According to PBEsol, MnPt₂Zn (space group No. 166) has a magnetic moment of 0.00 μB per atom.
At the HISS level, HfFe₂Al (space group No. 225) ([110] axis strained by +2%, remaining dimensions unchanged) shows a magnetic moment of 0.25 μB per atom.
According to PBEsol, FeNi₅ (space group No. 47) has a magnetic moment of 0.95 μB per atom.
According to WC, Fe₁₄AlGe (space group No. 65) has a magnetic moment of 1.66 μB per atom.
According to optPBE-vdW, Co₂NiCu₂ (space group No. 12) (uniaxial strain ε = +1% along [010]) has a magnetic moment of 0.72 μB per atom.
At the PBEsol level, CsMoBr₆ (space group No. 166) shows a magnetic moment of 0.12 μB per atom.
According to rev-vdW-DF2+SOC, U₂Rh₂In (space group No. 127) has a magnetic moment of 0.38 μB per atom.
At the LDA+U level, V₃PO₇ (space group No. 160) (120° magnetically ordered state) shows a magnetic moment of 0.00 μB per atom.
At the HSE03 level, Mn₂PbAl (space group No. 123) (lattice parameters set to Mn₂GaAl values) shows a magnetic moment of 1.55 μB per atom.
At the LDA level, Co₄Al₃Si (space group No. 123) (under 10 GPa) shows a magnetic moment of 0.00 μB per atom.
At the WC level, RuFe₂AlC (space group No. 123) (uud spin arrangement) shows a magnetic moment of 0.09 μB per atom.
At the rVV10 level, C₁₄H₂₀CuF₁₂N₂O₂ (space group No. 13) (under 1.5 GPa) shows a magnetic moment of 0.02 μB per atom.
At the r²SCAN+SOC level, BaIrPtO₆ (space group No. 149) (biaxially strained by +1% in the (0001) plane, cell otherwise fixed) shows a magnetic moment of 0.29 μB per atom.
At the LDA level, FePt₄Pd (space group No. 123) (parallel spins) shows a magnetic moment of 0.53 μB per atom.
According to HSE06, ordered Ba₀.₅Ca₀.₅Mn₂As₂ (space group No. 6) (+1% biaxial strain parallel to (001)) (remark: doubtful: the result may have an error that comes from the set-up or the analysis) has a magnetic moment of 0.00 μB per atom.
At the PBEsol level, Fe₇Pd₃ (space group No. 156) (lattice parameters set to Fe₇Co₃ values) (remark: doubtful: it relaxed to a cell whose proportions differ from the given one's by over 8%) shows a magnetic moment of 0.12 μB per atom.
According to HSE06+D3(BJ), HfVPb₃S₁₀ (space group No. 156) has a magnetic moment of 0.07 μB per atom.
At the PBEsol level, tetrataenite (NiFe) shows a magnetic moment of 1.58 μB per atom. In the lab, Fe0.5Ni0.5 (alloy, Fm-3m) shows a saturation moment per atom of 1.69 μB (experimental value quoted from Swartzendruber et al.).
According to LDA, CrAg₅ (space group No. 65) (120° magnetic spiral) has a magnetic moment of 0.00 μB per atom.
At the PBEsol level, U₂Ir₂Ga (space group No. 127) shows a magnetic moment of 0.13 μB per atom.
At the LDA level, MgCrFe₂B₄ (space group No. 47) shows a magnetic moment of 0.24 μB per atom.
According to LDA, CoPtNi (space group No. 156) (+3% biaxial strain parallel to (112̄0)) has a magnetic moment of 0.91 μB per atom.
At the r2SCAN level, Mn₄GaGe₃ (space group No. 146) (+3.6% biaxial strain parallel to (101̄0)) shows a magnetic moment of 1.23 μB per atom.
At the LDA level, MnCo₂Pb (space group No. 225) shows a magnetic moment of 1.27 μB per atom.